Simulation summary

PBE+D3(BJ) gives a sheet of CrMn2O6 (space group Cmce) (1 layer) an E_vac − E_VBM of 7.27 eV. DFT (PBE) predicts that a (1 0 0)-oriented surface of B27 titanium monosilicide (slab thickness = 13.1 Å) has an electronic DOS in a window of about ±0.2 eV centered on the Fermi energy of 0.552 states/eV per atom. SCAN gives BiMnSe2I (space group No. 12) a highest spin magnetic moment among all atomic sites of 4.410 μ_B. PBE+D3 gives a (001) slab of SiO2 (silica) (ca. 9 Å thick, outermost oxygen exchanged for sulfur) a conduction band minimum below the vacuum level of 4.24 eV. SevenNet-l3i5 (machine-learned potential) predicts that ordered MgSn0.25Ge0.25Si0.5O3 (space group No. 1) has an E_f of -2.38 eV/atom. DFT-LDA predicts that NiAlCu12Ti2 (space group No. 42) has a mean atomic volume of 11.7 Å3/atom. DFT (PBEsol) predicts that a (1 1 0)-oriented surface of cadmium germanium phosphide chalcopyrite (slab thickness = 10.1 Å) has a surface energy per unit area of 0.73 J/m^2. MACE-MPA-0 (machine-learned potential) predicts that CaFeCoAs2 (space group I-4m2) (remark: doubtful: it relaxed to a cell whose proportions differ from the given one's by over 8%) has a mean atomic volume of 16.2 Å3/atom. PBE+D3(BJ) predicts that Bi substituting for Se (next to 3 Mo) in MoWS3Se (space group P3m1) (1 in 6) has a substitution energy E_sub of 2.01 eV. DFT-LDA gives a neutral Nb vacancy (site 1 of 2) in NbSiC2 (space group P3m1) (32-atom cell) a mean radial shift ⟨Δr⟩ of the defect's first neighbours (negative if inward) of 0.093 Å and a maximum host-atom displacement Δr_max of 0.110 Å. DFT (PBE) gives indium monotelluride-I a mean atomic volume of 33.7 Å3/atom. In the lab, InTe (Fm-3m) shows a volume of 29.22 Å³/atom (diffraction). DFT (PBE) predicts that beta-cobalt has an electronic DOS in a window of about ±0.2 eV centered on the Fermi energy of 1.131 states/eV per atom, a mean carrier speed at the Fermi energy of 3.823 10⁵ m/s, a spin polarization near EF of -73.52 % and a highest spin magnetic moment among all atomic sites of 1.692 μ_B. Experiment gives Co (cubic close-packed (fcc), nanocrystalline, Fm-3m) an ordered moment of 1.8 μB (film, 21.6 nm, for Co, 300 K, SQUID magnetometry). HSE06 hybrid DFT predicts that the neutral P vacancy (next to 3 Ag and 6 Ca) in Ag3Ca3AsP2 (space group No. 143) (27-atom host supercell) (remark: doubtful) has a total magnetization of the cell of 1 μ_B. DFT (PBEsol) gives the (001) surface of YNbO4 (space group P21) (15.8 Å film) (remark: doubtful) a conduction band minimum below the vacuum level of 1.15 eV. DFT (PBE) gives Fe at the Ni position (site 2 of 2) in Ni3Co2Si10 (space group No. 12) (1 of 6 replaced) a unit-cell parameter a of 6.599 Å, a b lattice parameter of 19.01 Å, a lattice parameter c of 3.807 Å, an avg. dopant–NN distance (8 neighbors) of 2.311 Å and a relative change in volume per atom of -0.442 %. DFT-LDA predicts that a (0 0 1)-oriented surface of Au (gold) (space group No. 225) (slab thickness = 8.2 Å) (remark: doubtful: it includes the strain energy of another functional's geometry) has a surface energy per unit area of 1.39 J/m^2. In the lab, Au (fcc, Fm-3m) shows a mean surface energy of 1.4 J/m² (solid surface tension). DFT (PBEsol) gives a (10-10)-oriented surface of fully lithiated graphite (LiC6) (slab thickness = 11.2 Å) an average nearest-neighbour interatomic distance of 1.510 Å, a separation of the film's two opposite outermost atomic planes of 9.821 Å and a shortest interatomic distance d_min of 1.294 Å. rVV10 predicts that Bi2MnSe2Te2 (space group No. 1) has a highest spin magnetic moment among all atomic sites of 4.202 μ_B. DFT (PBEsol) gives a (11-20)-oriented surface of GeSiCSn (space group No. 160) (slab thickness = 7.5 Å) a theoretical VBM–CBM gap of 0.16 eV. rev-vdW-DF2 predicts that P at the S position (site 2 of 4) in SnW2NbS8 (space group No. 187) (1 of 24 replaced) has an electronic DOS in a window of about ±0.4 eV centered on the Fermi energy of 0.266 states/eV per atom. DFT (PBE) predicts that a (1 0 0)-oriented surface of delta-Ni3Nb (slab thickness = 8.5 Å) has a theoretical VBM–CBM gap of 0.00 eV. PET-OMat-S (machine-learned potential) gives Co2Rh (space group No. 164) an incompressibility of 188 GPa. DFT (PBE) predicts that Sr2CuO3 (distrontium cuprate) (space group No. 71) has a unit-cell parameter a of 3.552 Å, a b lattice parameter of 3.976 Å and a lattice parameter c of 12.71 Å. Measurements on it find a = 3.503, b = 3.916, c = 12.716 Å (diffraction, on the paper's own axes). PBE+D3(BJ) gives a (11-20)-oriented surface of Cd3SSeTe (space group No. 156) (slab thickness = 6.6 Å) an E_vac − E_VBM of 5.59 eV. HSE06@PBE predicts that a sheet of SnPtS4 (space group P2/m) (3 layers) has a theoretical Eg (direct) of 2.088 eV. r2SCAN meta-GGA gives ordered Mg0.5Zn0.5VF5 (space group No. 5) an average distance between Mg and its 5 nearest neighbours of 1.978 Å and an average distance between Zn and its 5 nearest neighbours of 2.005 Å. MACE-MPA-0 (machine-learned potential) gives a (1 1 0)-oriented surface of chalcopyrite magnesium silicon nitride (slab thickness = 8.1 Å) a surface energy per unit area of 2.26 J/m^2. DFT (PBE) predicts that Cr2MoNbN2 (space group No. 99) has a unit-cell parameter a of 2.999 Å, a lattice parameter c of 7.309 Å, a theoretical density of 8.105 g/cm³, an average nearest-neighbour interatomic distance of 2.045 Å and a shortest interatomic distance d_min of 1.956 Å. DFT-LDA gives a (0001)-oriented surface of α-quartz germanium dioxide (space group No. 154) (slab thickness = 7.7 Å) (remark: doubtful: it includes the strain energy of another functional's geometry) a surface energy per unit area of 0.79 J/m^2. DFT (PBEsol) gives the neutral Mg vacancy in cubic magnesium stannide (Sn-rich limit, 24-atom supercell) (remark: doubtful) an E_form of 0.98 eV. DFT (PBE) predicts that a (11-20)-oriented surface of CuMn (space group No. 166) (slab thickness = 9.0 Å) (remark: not the ground state) has an electronic DOS in a window of about ±0.2 eV centered on the Fermi energy of 0.825 states/eV per atom, a spin polarization near EF of -49.50 % and a highest spin magnetic moment among all atomic sites of 3.868 μ_B. optB88-vdW gives HfIn2SiO7 (space group No. 8) a theoretical VBM–CBM gap of 2.73 eV.